Simulation summary

* Al2AsSb (P3m1, trigonal): DFT-r2SCAN mean atomic volume 26.1 Å³ per atom
* Ta3Ru2 (P4/mmm, tetragonal), at 3 GPa: DFT-PBEsol mean atomic volume 15.7 Å³ per atom
* Dion–Jacobson CsCa2Nb3O10 (P4/mmm, tetragonal): DFT-PBE calculated direct gap Eg,dir 2.112 eV [measured: CsCa2Nb3O10 (Pna21): band gap = 3.65 eV (powder, diffuse reflectance)]
* Ga5AlN5P (Cm, monoclinic), +1% uniaxial strain along [010], other dimensions held: DFT-PBE calculated VBM–CBM gap 0.00 eV